Computed values

compound & symmetry & system & functional & remark & result & experimental value \\
\hline
chalcopyrite CGSe & - & ε$_{biax}$ = +1.6% in the (110) plane & PBE0 & - & calculated electronic band gap 1.88 eV & unstrained CuGaSe2 (chalcopyrite, I-42d): band gap 1.63 eV (298 K, one of two listed values) \\
GaAl4AsSb4 & Imm2 & at 4 GPa & DFT-HSE06 & - & calculated electronic band gap 1.44 eV & - \\
Br1 Pb1 Sb1 Sr1 & R3m, No. 160 & - & r2SCAN+rVV10 & - & crystallographic density D$_x$ 5.796 g/cm^3; ⟨d$_{NN}$⟩ 3.079 angstrom; unit cell dimension a 4.557 angstrom; c-axis length 23.73 angstrom; ⟨d$_{NN}$⟩ (Sb site, 6-fold coordination) 3.178 angstrom & - \\
Cd4 Hg1 Se2 Te3 & R3m, No. 160 & ε_[11$\bar{2}$0] = +1.2%, uniaxial & Stillinger-Weber (force field) & - & ΔE vs. the undeformed cell 0.823 meV/atom; σ (uniaxial, tension positive) 0.696 GPa & - \\
Mo1 Ru1 & R$\bar{3}$m, No. 166 & - & DFT (LDA) & - & mean atomic volume 14.0 A^3/atom & - \\
Nb3Cr5 & Cmmm & - & DFT-PBEsol & - & calculated electronic band gap 0.00 eV & - \\
Au1 Cu2 Hf2 In2 Ni1 & P$\bar{4}$m2, No. 115 & - & DFT-PBEsol & - & elastic constant C$_{33}$ 175.3 GPa; elastic constant C$_{44}$ 84.38 GPa; ν$_H$ 0.348; longitudinal wave velocity of the polycrystalline aggregate 4.168 km s⁻¹; speed of sound (shear waves, polycrystal) 2.014 km s⁻¹; Debye temperature derived from elastic moduli 265.7 K & - \\
TiPdGe & Pnma & - & DFT-r2SCAN & - & mean atomic volume 15.5 A^3/atom & TiPdGe (P-62m): volume 15.52 Å³/atom (293 K, diffraction) \\
tin(II) oxide & P6$_3$mc, No. 186 & - & DFT (LDA) & - & mean atomic volume 17.6 A^3/atom & SnO (P4/nmm): volume 17.48 Å³/atom (diffraction) \\
Bi2 Ge3 S3 Te3 & R3m, No. 160 & - & DFT-HSE06 & - & calculated electronic band gap 0.00 eV & - \\
Ti4AlN3 & P63/mmc & - & r2SCAN-L & - & mean atomic volume 11.3 A^3/atom & volume 11.33 Å³/atom (diffraction) \\
Bi1 In1 O7 Si2 & C2, No. 5 & - & B3PW91 & - & strong optical absorption onset E$_{onset}$ at 10 μm⁻¹ 5.823 eV; 589 nm reflectivity 8.898 %; index of refraction at 589 nm 1.850; absorption index k at 589 nm 0.000; index of refraction at 193 nm 2.276; absorption index k at 193 nm 0.439 & - \\
YNiCuZn & R3m & +1% uniaxial strain along [11-20] & DFT-r2SCAN & - & density of states N(E) averaged over approximately E$_F$ ± 0.2 eV 0.541 states/eV per atom; average electron speed at the Fermi level 5.421 10⁵ m/s; ΔE vs. the undeformed cell 0.599 meV/atom; σ (uniaxial, tension positive) 1.159 GPa & - \\
Ni1 W4 & I4/m, No. 87 & ε$_{biax}$ = -1% in the (001) plane & DFT-r2SCAN & - & lattice strain perpendicular to the (001) planes 1.221 % & - \\
Hg1 Ni2 Sc3 & P4/mmm, No. 123 & - & HSEsol & - & mean atomic volume 17.1 A^3/atom & - \\
Al5 Cu2 Ni2 Pt1 & P4mm, No. 99 & - & PET-OMat-S (machine-learned potential) & - & bulk modulus K 142 GPa & - \\
Cl4 Sb4 Se3 Te1 & P3m1, No. 156 & - & PET-OMAD-S+D3(BJ) (machine-learned potential) & - & Voigt–Reuss–Hill shear modulus 14.71 GPa; Young's modulus (Voigt–Reuss–Hill average) 37.99 GPa; elastic constant C$_{11}$ 61.43 GPa; elastic constant C$_{12}$ 20.25 GPa; elastic constant C$_{13}$ 20.26 GPa; elastic constant C$_{33}$ 36.95 GPa & - \\
C$_6$H$_7$NTe$_3$ & P2$_1$/m, No. 11 & - & DFT-r2SCAN & doubtful: it includes the strain energy of another functional's geometry & formation enthalpy 0.17 eV per atom & - \\
La5 O12 V2 & C2/m, No. 12 & spin-restricted & DFT-r2SCAN & - & unit cell dimension a 12.77 angstrom; b 5.935 angstrom; c-axis length 7.785 angstrom; crystallographic density D$_x$ 5.832 g/cm^3; ⟨d$_{NN}$⟩ 2.137 angstrom & - \\
Au9 Mn1 Ta2 & P4/mmm, No. 123 & - & DFT-PBEsol & - & spin polarization near E$_F$ -14.91 %; maximum site-projected spin moment 4.245 Bohr magnetons & - \\
C3 Ge3 Si8 Sn2 & Pm, No. 6 & at 3 GPa & PET-MAD-S 1.6 (machine-learned potential) & - & mean atomic volume 17.4 A^3/atom & - \\
GaSb4P2As3 & R3m & - & DFT-HSE06 & doubtful: it includes the strain energy of another functional's geometry & formation enthalpy 0.06 eV per atom & - \\
K1 O8 S2 V1 & C2/m, No. 12 & - & SCAN & - & calculated electronic band gap 0.73 eV & - \\
Pb2 Si3 Sn5 & Imm2, No. 44 & ε$_{biax}$ = +1% in the (001) plane & MACE-MPA-0 (machine-learned potential) & doubtful: it relaxed to a cell whose proportions differ from the given one's by over 8% & mean atomic volume 31.7 A^3/atom & - \\
Hf2Ti4NiSb & Pm & +1.6% biaxial strain in the (100) plane, other dimensions held & DFT-HSE06 & - & density of states N(E) averaged over approximately E$_F$ ± 0.2 eV 0.665 states/eV per atom; ΔE vs. the undeformed cell 8.040 meV/atom; average in-plane stress (tensile positive) 4.333 GPa & - \\
Ag1 Hf1 Rh1 Sn1 & F$\bar{4}$3m, No. 216 & - & HISS & without LO-TO splitting & highest-frequency Γ mode without LO–TO splitting 153 1/cm & - \\
Br1 I5 Ir2 & Cm, No. 8 & - & r2SCAN+rVV10 & - & formation enthalpy -0.52 eV per atom & - \\
Rh2Pt5 & C2/m & +1% uniaxial strain along [100] & DFT-r2SCAN & - & longest Pt bond length in the first coordination shell 2.814 angstrom; strain averaged over the two transverse directions -0.373 % & - \\
F8 Ga1 Nb1 & Cmmm, No. 65 & - & rSCAN & doubtful: it includes the strain energy of another functional's geometry & formation enthalpy -2.98 eV per atom & - \\
Hf2PdPtGe2 & Pmc21 & - & DFT-PBEsol & - & crystallographic density D$_x$ 13.50 g/cm^3; ⟨d$_{NN}$⟩ 2.584 angstrom; unit cell dimension a 3.932 angstrom; b 7.640 angstrom; c-axis length 6.582 angstrom; ⟨d$_{NN}$⟩ (Hf site, 15-fold coordination) 3.064 angstrom & - \\
Ge3 Pb4 Sn1 & Amm2, No. 38 & at 1 GPa & DFT-r2SCAN & - & mean atomic volume 32.7 A^3/atom & - \\
Ir1 P1 Si1 & Pmn2$_1$, No. 31 & ε$_{biax}$ = +1.5% in the (010) plane & PET-OMat-S (machine-learned potential) & - & mean atomic volume 15.7 A^3/atom & - \\